orthorhombic CoNi2CuAl4 (space group Pmmm), +0.75% uniaxial deformation along [001] | PET-OMat-S (machine-learned potential) | average volume per atom: 12.2 Å³ per atom
monoclinic AsSb3 (space group Cm), biaxial ε∥ = -1%, (100) plane | rVV10 | average volume per atom: 30.7 Å³ per atom
Sr2Sn2Se3Te3 (space group Cm) | GGA-PBEsol | heat of formation: -0.78 eV atom⁻¹
GeSi2 (space group P-3m1), -2.4% uniaxial strain along [1-100] | GGA-PBEsol (remark: without LO-TO splitting) | highest optical phonon frequency at Γ: 496 cm⁻¹
CuAl5 (space group R-3c) | GGA-PBE | average volume per atom: 15.8 Å³ per atom
B2 TiCo (space group Pm-3m) | EAM (force field) | bulk elastic modulus: 129 GPa [measured: bulk modulus = 154 GPa]
Ag (silver) | GGA-PBE | Poisson's ratio (Voigt–Reuss–Hill average): 0.363 | longitudinal sound speed in the polycrystalline material: 3.587 km/s | polycrystalline shear wave velocity: 1.662 km/s | θD from elastic constants: 213.4 K [measured: Poisson's ratio = 0.37 (polycrystal, 295 K), longitudinal speed of sound = 3.78 km/s, transverse speed of sound = 1640 m/s, or 1.64 km/s, Debye temperature = 215 K (fcc, 298 K)]
tetragonal GeSi3 (space group P-4m2) | GFN1-xTB (tight binding) | average volume per atom: 22.6 Å³ per atom
alpha-Sn (space group Fd-3m) | GGA-PBEsol | average volume per atom: 34.9 Å³ per atom [measured: volume = 34.19 Å³/atom (diffraction)]
InSbPAs (space group Pmm2) | PET-OMAD-S (machine-learned potential) | heat of formation: 0.00 eV atom⁻¹
trigonal Hg2Cd4Se3Te3 (space group P3m1), at the lattice parameters of Hg2Zn4Se3Te3 | HSE | calculated smallest valence-to-conduction band gap at the same k-point: 0.253 eV
trigonal Ge2Si (space group P3m1) | PET-OMat-S (machine-learned potential) | Voigt–Reuss–Hill shear modulus: 49.70 GPa | isotropic Young's modulus in the Voigt–Reuss–Hill (VRH) scheme: 119.5 GPa | elastic stiffness coefficient c11: 140.7 GPa | elastic stiffness coefficient c12: 34.38 GPa | elastic stiffness coefficient c13: 25.85 GPa | elastic stiffness coefficient c33: 148.3 GPa
tetragonal GaAlBi2 (space group P-4m2) | SevenNet-0 (machine-learned potential) | average volume per atom: 33.6 Å³ per atom
Si (silicon), sheet | TPSS | WF: 4.56 eV
tetragonal KMgSb (space group P4/nmm) | PW91 | elastic stiffness coefficient c33: 34.39 GPa | elastic stiffness coefficient c44: 11.38 GPa | Poisson's ratio (Voigt–Reuss–Hill average): 0.234 | longitudinal sound speed in the polycrystalline material: 3.684 km/s | polycrystalline shear wave velocity: 2.171 km/s | θD from elastic constants: 224.1 K
SrLaAlO4 (space group I4mm) | r2SCAN+rVV10 | heat of formation: -3.57 eV atom⁻¹
orthorhombic CdMnTe2 (space group Cmmm), biaxial ε∥ = -2%, (100) plane | PBE+rVV10L+U | calculated VBM–CBM gap: 0.00 eV [measured: unstrained CdMnTe2 (alloy, F-43m): band gap = 2.2 eV (293 K, optical absorption edge)]
orthorhombic AgInBi (space group Imm2), -1% uniaxial deformation along [010] | WC | average volume per atom: 24.3 Å³ per atom
cubic Cs2ZrI6 (cesium zirconium iodide) (space group Fm-3m), biaxial ε∥ = +0.8%, (001) plane | PET-OMAD-S (machine-learned potential) | average volume per atom: 42.6 Å³ per atom
hexagonal AuAg (space group P-6m2) | LDA | heat of formation: -0.03 eV atom⁻¹ [measured: Ag0.5Au0.5 (alloy, Fm-3m): formation enthalpy = -0.95 kcal/mol (solid solution)]
rhombohedral Ni3Au3Sn2 (space group R-3m), biaxial ε∥ = +1.5%, (11-20) plane | GGA-PBEsol | average volume per atom: 16.0 Å³ per atom
TaMo5 (space group P2/m) | SevenNet-l3i5 (machine-learned potential) | average volume per atom: 16.2 Å³ per atom
monoclinic HfTiO4 (hafnium titanate) (space group Cm) | r²SCAN | average volume per atom: 13.2 Å³ per atom
orthorhombic RuCuBC (space group Amm2) | r²SCAN (remark: doubtful: it includes the strain energy of another functional's geometry) | heat of formation: 0.43 eV atom⁻¹
hexagonal TaVN2 (space group P-6m2), +2% biaxial strain in (0001), no Poisson relaxation | r2SCAN+SOC | D(E) averaged from about 0.2 eV below to about 0.2 eV above EF: 0.068 states/eV per atom
orthorhombic Mo3VS8 (space group Imm2), +0.5% uniaxial deformation along [001] | PBE+D3(BJ) | calculated VBM–CBM gap: 0.00 eV
K2NiF4-type dicalcium silicate, biaxial ε∥ = +1%, (110) plane | LDA | electron effective mass m*: 0.61 mₑ
orthorhombic TiPbCSn (space group Pmm2) | GGA-PBEsol | net spin moment: 0.40 Bohr magnetons per atom
V4ZnPbC2 (space group P-6m2) | GGA-PBE | density ρ: 7.802 g/cm³ | avg. NN distance rNN: 2.249 Å | unit-cell parameter a: 3.056 Å | unit-cell parameter c: 13.16 Å | average nearest-neighbor distance at the 3-coordinate V site: 2.043 Å
cubic Na3CaYSe4 (space group P-43m) | GGA-PBEsol | unit-cell parameter a: 6.481 Å | density ρ: 3.134 g/cm³ | avg. NN distance rNN: 2.792 Å
cubic LiSrTiH6 (space group F-43m), [111] axis strained by -3%, remaining dimensions unchanged | HSE (remark: doubtful: the cells may be in different spin or electronic states, so their differences needn't come from the stated change) | largest local spin magnetic moment μ_spin: 0.849 μ_B
CdCoO2 (space group P-4m2), +1% uniaxial strain along [110] | GGA-PBEsol | largest local spin magnetic moment μ_spin: 2.304 μ_B | E_strain: 0.074 meV atom⁻¹ | uniaxial stress σ (positive in tension): 0.275 GPa